Compound & Space group & Theory & Remark & Result & experiment \\
\hline
K$_3$Nb$_2$AsSe$_{11}$ & Cc & SCAN & - & volume 28.4 Å³/atom & volume = 27.76 Å³/atom (diffraction) \\
ErVO4 & I41/amd & B3LYP & 4f levels left out & calculated least direct gap 4.77 eV & - \\
1T-titanium(IV) selenide & P$\bar{3}$m1 & HSEsol & - & volume 21.6 Å³/atom & volume = 21.60 Å³/atom (diffraction) \\
wurtzite-stannite Li$_2$CdGeS$_4$ & - & HSE06+D3 & - & lattice constant a 7.671 Å; lattice constant b 6.692 Å; lattice constant c 6.297 Å & a = 7.737, b = 6.85, c = 6.369 Å (single crystal, 295 K, single-crystal X-ray diffraction, on the paper's own axes) \\